Computed values

LaLuTe6, Se incorporated on the Te sublattice (Se_Te) (next to 1 La and 4 Lu) in a sheet, +2.4% in-plane biaxial strain, 16.7% Se doping; rSCAN (remark: doubtful); work function: 5.29 eV
graphite (C) (P63/mmc, #194), 2D slab, 3-layer-thick film; HSE06; work function: 4.35 eV; vs expt.: C (graphene monolayer, P63/mmc): work function = 4.4 eV (monolayer, UPS)
CdPtHf4, film with its surfaces parallel to the (100) planes, t_film ≈ 12 Å, surface ∥ parent {001}_tet, Nb replacing the outermost Hf; r2SCAN; work function: 4.11 eV
(110)-oriented AlRuTi2 surface (P4/mmm, #123), thickness t = 8.8 Å; PBEsol; work function: 4.55 eV
TiVO4 (I-4m2), (100) surface, 5.7 Å film; PBE; work function: 4.74 eV
(110)-oriented Sn3Si surface (I-42d, #122), thickness t = 5.6 Å; PBEsol; work function: 4.19 eV
HfSeTe (P3m1, #156), 2D slab, 4-layer-thick film; PBE+D3(BJ) (remark: doubtful); work function: 4.75 eV
(010)-oriented GaIn2AsSb2 surface (Imm2, #44), thickness t = 13.5 Å; PBEsol; work function: 4.54 eV
Td-WTe2, 2D slab, thickness 1 layer; optB88-vdW; work function: 3.82 eV; vs expt.: WTe2 (Pmn21): work function = 4.9 eV ((001) face, laser ARPES)
WRe, (010) film, about 9 Å thick ({110} on the underlying cubic axes), with Ru for the outermost Re; PBE; work function: 4.97 eV
(001)-oriented MoW2Si6 surface (C222, #21), thickness t = 6.6 Å; r2SCAN; work function: 4.25 eV
Heusler TiAlRu2 (Fm-3m), (110) surface, 4.3 Å film; PBEsol; work function: 4.70 eV
PdNb2S3Se3, sheet; r2SCAN (remark: doubtful); work function: 5.49 eV
(010)-oriented PbSi2Ge3 surface (Imm2, #44), thickness t = 12.2 Å; AM05; work function: 4.61 eV
(110)-oriented B2 RhFe surface (Pm-3m, #221), thickness t = 10.6 Å; PBE; work function: 4.78 eV
(100)-oriented MoGeSi surface (Cmmm, #65), thickness t = 7.0 Å; optB88-vdW; work function: 4.25 eV